Compound; Symmetry; Case; Theory; Remark; Result; measured
ScZr₇ (010) surface; Immm; 9.8 Å film; PBEsol; -; workfunction 3.51 eV; -
Co2AlSi2; P-3m1; Li substituting for Al, 16.7% Li; LDA; -; DOS within ~0.4 eV of E_F 0.419 states/eV per atom; -
ScHfZn₂; -; film, in (110) orientation,, about 9 Å thick, with Zr for the outermost Hf; BEEF-vdW; -; workfunction 4.05 eV; -
ordered CdSiP₁.₅As₀.₅; C2; -; r2SCAN; -; θ_D^el 366.9 K; -
Fe₃Al (100) surface; I4/mmm; 8.0 Å film; PBEsol; -; net magnetization 1.57 μ_B/atom; -
Cs3AuO; P63/mmc; -; r2SCAN; -; "lattice parameter a 7.864 Å; cell parameter along the c axis 7.095 Å"; a = 7.83 Å (X-ray diffraction)
Sn₂Si₅; C2/m; neutral Sn vacancy (next to 3 Si and 1 Sn), 42-atom cell, Sn-rich; MACE-MPA-0 (machine-learned potential); -; energy of formation 1.80 eV; -
Sc₄RuPd₃; P4/mmm; -; r2SCAN; -; V/N 17.4 Å³/atom; -
SnHg₃S₄ (100) surface; I4̄2m; 12.0 Å film; PET-OMat-S (machine-learned potential); -; surface energy 0.15 J/m2; -
La₃IrNi₂Sn₃ (101̄0) surface; P6̄2m; 6.4 Å film; r²SCAN+rVV10; -; DOS within ~0.2 eV of E_F 0.654 states/eV per atom; -
FrMnBr₃; P6₃/mmc; neutral Mn self-interstitial, 30-atom cell; PBEsol; not the ground state; "net magnetic moment of the simulation cell (spin only) 33 μ_B; largest on-site spin moment 4.332 μ_B"; -
La6P5S; C2/m; -; r2SCAN; -; "lattice parameter a 7.396 Å; cell parameter along the b axis 12.81 Å; cell parameter along the c axis 7.398 Å"; -
Ta₂RuNiSi₂; R3m; -; PBEsol; -; formation energy -0.48 eV/atom; -
Hf2Se3Te; Pm; Bi substituting for Se (site 2 of 3), 1 in 12; r²SCAN+D3(BJ); -; "lattice parameter a 6.520 Å; cell parameter along the b axis 3.813 Å; cell parameter along the c axis 6.537 Å; average distance from the dopant site to its 3 nearest neighbors 3.016 Å; change in average atomic volume 0.814 %"; -
Y5Rh2Pd; Fmmm; -; r²SCAN+rVV10; -; DOS within ~0.4 eV of E_F 0.799 states/eV per atom; -
SrMgSn (001) surface; Pnma; 8.7 Å film; TM; -; electron affinity (EA) 2.27 eV; -
ordered In₀.₅Ga₀.₅P₀.₂₅Sb₀.₇₅ (112̄0) surface; P3m1; 8.7 Å film; PBEsol; -; calculated E_g (direct) 1.128 eV; -
HfZr6In; P-6m2; -; LDA; -; DOS within ~0.4 eV of E_F 1.061 states/eV per atom; -
Ba2Cu4GeSb3; C222; -; MS-B86bl; -; DOS within ~0.4 eV of E_F 0.345 states/eV per atom; -
LaRh4Sn6; I-42m; -; rVV10; -; DOS within ~0.4 eV of E_F 0.455 states/eV per atom; -
In3Ga3SSe5; Cm; -; rVV10; -; V/N 27.7 Å³/atom; -
VMo5; Cmmm; (100) surface, 8.8 Å film; r2SCAN; doubtful; DOS within ~0.2 eV of E_F 0.724 states/eV per atom; -
Ir₃Cu₂ (101̄1) surface; R3̄m; 9.2 Å film; BLYP; -; calculated bandgap 0.00 eV; -
Sc₂CuGe₂ (010) surface; C2/m; 8.1 Å film; HSE06; -; calculated bandgap 0.00 eV; -
K2Hg2SO3Cl4; P21/m; neutral S-on-Hg antisite (next to 2 Cl), 24-atom cell, from the pure elements; rev-vdW-DF2; doubtful: it includes the strain energy of another functional's geometry; energy of formation 2.51 eV; -
RbScGeCl6; P312; neutral Cl vacancy, 27-atom cell; HSE06; -; "calculated highest occupied to lowest unoccupied eigenvalue gap 1.959 eV; net magnetic moment of the simulation cell (spin only) 1 μ_B; largest on-site spin moment 0.308 μ_B"; -
NbNiSi (100) surface; P4/nmm; 3.5 Å film; PBEsol; -; DOS within ~0.2 eV of E_F 0.873 states/eV per atom; -
MgIn₂GeN₄; I4̄2m; Zn dopant on a Mg site, 1 in 4; HSE06; -; "calculated widest band gap in the vicinity of the Fermi level 1.889 eV; calculated highest occupied to lowest unoccupied eigenvalue gap 1.889 eV"; -
6R-TaS₂; -; As dopant on a Ta site (site 2 of 2), 1 in 8; r²SCAN+D3(BJ); -; "lattice parameter a 3.370 Å; cell parameter along the c axis 36.09 Å; average distance from the dopant site to its 6 nearest neighbors 2.627 Å; change in average atomic volume 2.675 %"; -
MgZn₂S₃; Cm; -; r2SCAN; -; "lattice parameter a 6.710 Å; cell parameter along the b axis 11.62 Å; cell parameter along the c axis 3.866 Å"; -
ordered Sr₀.₅Ca₀.₅O₂ (010) surface; C2/m; 7.1 Å film; r2SCAN; -; surface energy 0.72 J/m2; -
LaRhSiN; P4/nmm; (100) surface, 4.0 Å film; r²SCAN+SOC; -; surface energy 1.46 J/m2; -